Calculated properties

Calculations on NbTi2Ru (P4/mmm) with r²SCAN yield a ρ_ph(300 K) in the ab plane of 31.53 μΩ cm, a c-axis resistivity due to electron-phonon scattering at room temperature of 57.43 μΩ cm, a λ of 0.878 and a mean free path of electrons at room temperature of 3.352 nm.
Calculations on Ba3 Ca1 Se4 (P4/mmm, tetragonal) (-3% uniaxial strain along [110]) with HSE yield a calculated VBM–CBM gap of 2.7 eV.
With r2SCAN+rVV10+SOC, we obtain for TaMo (Amm2) a mean atomic volume of 17 Å^3/atom.
Calculations on Li2 Nb2 S1 Se3 (P3m1, trigonal) (+1.5% uniaxial strain along [11-20]) with GGA-PBEsol (remark: without LO-TO splitting) yield a highest optical phonon frequency at Γ of 415 cm-1.
Calculations on GaPOS3 (P1) (-2.4% uniaxial strain along [001]) with DFT-LDA yield a calculated minimum vertical band gap of 2.912 eV.
With r²SCAN, we obtain for Mg1 Mo1 N2 (P6_3/mmc, hexagonal) (+1.5% biaxial strain in the (10-10) plane) (remark: without LO-TO splitting) a highest optical phonon frequency at Γ of 771 cm-1.
Calculations on Ag5 Pd1 (R32, rhombohedral) (on the lattice of Ag5In) with HSE03 yield a DOS within ~0.2 eV of E_F of 0.246 states/eV per atom.
Calculations on C1 Si3 Sn4 (P3m1, trigonal) with HSE yield a formation enthalpy of 0.5 eV atom⁻¹.
Calculations on PtAuAgZn (P4mm) with HSE03+SOC yield a DOS within ~0.2 eV of E_F of 0.238 states/eV per atom and a mean magnitude of the group velocity on the Fermi surface of 11.56 10⁵ m/s.
Calculations on Ga4 Ge1 Sb2 Te1 (I-42m, tetragonal) with r2SCAN+D3(BJ) yield a harmonic average of the effective mass of holes over crystal directions of 0.085 mₑ.
With HSE, we obtain for In1 O4 P1 (Cmmm, orthorhombic) (+3.6% shear strain between [010] and [100]) (remark: doubtful: two programs disagree under PBEsol) a lowest optical-branch frequency at the BZ center (negative for an imaginary mode) of 37.39 cm-1.
Calculations on tetragonal SrCuO2 with PET-OMAD-S (machine-learned potential) (remark: without LO-TO splitting) yield a highest optical phonon frequency at Γ of 507 cm-1. In the lab, SrCuO2 (Cmcm) shows a highest zone-centre phonon of 580 cm⁻¹ (single crystal, polarized far-infrared reflectivity fit).
Calculations on YNiGa2Al4 (P4/mmm) with GGA-PBEsol yield a formation enthalpy of -0.5 eV atom⁻¹.
With HSE, we obtain for CsCaTlF4 (I4mm) an average electron effective mass of 0.77 mₑ.
With CHGNet 0.3.0+D3(BJ) (machine-learned potential), we obtain for SrSnO3 (Cmcm) (+0.8% uniaxial strain along [100]) a strain energy E_s of 0.498 meV atom⁻¹ and an axial stress under uniaxial loading (tensile positive) of 1.512 GPa.
With r²SCAN, we obtain for Al1 B2 N3 (P-4m2, tetragonal) (at 1.5 GPa) a mean atomic volume of 7 Å^3/atom.
With HSE, we obtain for CaO2 (Immm) (-2.25% biaxial strain in the (100) plane) a calculated VBM–CBM gap of 4.1 eV.
With HISS, we obtain for K3 O4 V1 (Imm2, orthorhombic) a calculated minimum vertical band gap of 5.350 eV and a harmonic average of the effective mass of holes over crystal directions of 2.901 mₑ.
With HSE06+BSE, we obtain for Ag1 Cs1 F6 Hf1 (P312, trigonal) (+4.5% shear strain between [1-100] and [11-20]) a binding energy of the first direct exciton of 3.213 eV.
Calculations on cinnabar-type HgO with PET-MAD-S 1.6+D3(BJ) (machine-learned potential) yield a mean atomic volume of 16 Å^3/atom. Experimentally, HgO (Imm2) has a volume of 16.13 Å³/atom (diffraction).
With MACE-MPA-0 (machine-learned potential), we obtain for AgAuCd2Ga2Te6 (P1) a bulk modulus of 37 GPa.
With PET-MAD-S 1.6 (machine-learned potential), we obtain for Al2 C1 F2 (P-3m1, trigonal) (remark: doubtful: the cell is unstable against strain in DFT) a bulk modulus of 69 GPa.
Calculations on Cu1 Y3 Zn2 (P4/mmm, tetragonal) with r²SCAN yield a ρ_0 × λ (∥ c) of 16.64 10⁻¹⁶ Ω m².
With MACE-MPA-0 (machine-learned potential), we obtain for HfRhPtZn (I-4m2) a bulk modulus of 196 GPa.